DFT results

Compound & Space group & Theory & Result & measured \\
\hline
IIn$_{2}$La$_{2}$ & P6$_{3}$/mmc & DFT (PBE) & calculated energy gap 0.00 eV & - \\
NaBaVO4 & Cc & r2SCAN+rVV10 & mass density 4.03 g/cc; cohesive energy 5.65 eV atom⁻¹ & - \\
PdCuPb & Cmcm & DFT (r2SCAN) & B$_{0}$ 102 GPa & - \\
copper(II) oxide & P4$_{2}$/mmc & DFT (r2SCAN) & net magnetic moment μ 0.00 Bohr magnetons per atom & - \\
yttrium orthoborate & R$\bar{3}$c & DFT (PBE) & V/N 12.1 Å³/atom & YBO3 (Cmcm): volume 10.89 Å³/atom (diffraction) \\
Cl$_{4}$Cs$_{2}$O$_{2}$Ru & I4/mmm & DFT (PBE) & mass density 3.16 g/cc; E$_{hull}$ (compound itself excluded from the hull) -5 meV/atom; cohesive energy 3.55 eV atom⁻¹ & - \\
Cd$_{4}$Na$_{2}$S$_{5}$ & I$\bar{4}$ & r2SCANh & calculated min. direct gap 2.42 eV; mass density 3.99 g/cc; E$_{hull}$ (compound itself excluded from the hull) 63 meV/atom & - \\
F$_{4}$FeLi & Cmmm & hybrid DFT (HSE06) & calculated energy gap 4.80 eV & - \\
AsF$_{6}$Hg$_{2}$ & Cmmm & DFT (r2SCAN) & V/N 21.0 Å³/atom & - \\
AlB$_{2}$ClH$_{12}$Sr$_{2}$ & C222$_{1}$ & DFT (r2SCAN) & mass density 1.78 g/cc; cohesive energy 3.25 eV atom⁻¹ & - \\
Hf$_{2}$MnO$_{5}$ & Cmcm & DFT (PBE) & calculated energy gap 2.24 eV & - \\
CuGdS$_{2}$ & P2$_{1}$/c & r2SCAN+D3 & net magnetic moment μ 0.00 Bohr magnetons per atom & - \\
Ba$_{2}$N$_{4}$SnTi & P4/nmm & DFT (r2SCAN) & heat of formation -0.93 eV atom⁻¹ & - \\
BeMn$_{3}$Zr$_{2}$ & R$\bar{3}$m & DFT (r2SCAN) & V/N 15.7 Å³/atom & - \\
FeMnO$_{4}$Sc & Imma & DFT (r2SCAN) & V/N 11.5 Å³/atom & - \\
AgSeTl & P2$_{1}$/m & hybrid DFT (HSE06) & calculated energy gap 0.83 eV & - \\
CoCrO$_{7}$P & P2$_{1}$ & r2SCAN+U & heat of formation -1.75 eV atom⁻¹ & - \\
AgCa$_{4}$PSe$_{2}$ & Cmmm & DFT (r2SCAN) & net magnetic moment μ 0.00 Bohr magnetons per atom & - \\
InK$_{2}$LiP$_{2}$ & Ibam & r2SCAN+rVV10 & net magnetic moment μ 0.00 Bohr magnetons per atom & - \\
Bi$_{2}$Ge$_{7}$Te$_{10}$ & R$\bar{3}$m & r2SCAN+rVV10 & mass density 6.78 g/cc; E$_{hull}$ (compound itself excluded from the hull) 44 meV/atom; cohesive energy 3.17 eV atom⁻¹ & - \\
Li3Fe2GaO6 & P-3m1 & r2SCAN+U & highest magnetic moment on any atom 4.00 Bohr magnetons; μ_0M_s 0.00 T; FM stabilisation energy against the most favourable competing order -2 meV per magnetic atom & - \\
C$_{2}$Na$_{2}$Pd & P$\bar{3}$m1 & DFT (r2SCAN) & mass density 3.27 g/cc; E$_{hull}$ (compound itself excluded from the hull) 20 meV/atom; cohesive energy 4.33 eV atom⁻¹ & - \\
AgEuSb & P6$_{3}$/mmc & DFT (r2SCAN) & modulus of rigidity (G) 30.6 GPa; E 76 GPa & shear modulus 30.4 GPa (hexagonal, Ag site fully occupied, ceramic, ultrasonic sound velocities), Young's modulus 75.5 GPa (hexagonal, Ag site fully occupied, ceramic, ultrasonic sound velocities) \\
Ca$_{2}$CrO$_{6}$Ru & P2$_{1}$/c & DFT (r2SCAN) & net magnetic moment μ 0.40 Bohr magnetons per atom & - \\